formula & space group & theory & mean atomic volume [Å3/atom] & expt. \\
\hline
Co$_{6}$WNb & P$\bar{6}$m2 & PET-OMat-S (machine-learned potential) & 11.8 & - \\
spinel Ga2ZnO4 & Fd-3m & PBE & 10.8 & - \\
AuSiAs & F$\bar{4}$3m & MACE-MPA-0 (machine-learned potential) & 20.2 & - \\
anatase hafnium oxide & I4$_{1}$/amd & PBE & 14.3 & HfO2 (P21/c): volume = 11.53 Å³/atom (diffraction) \\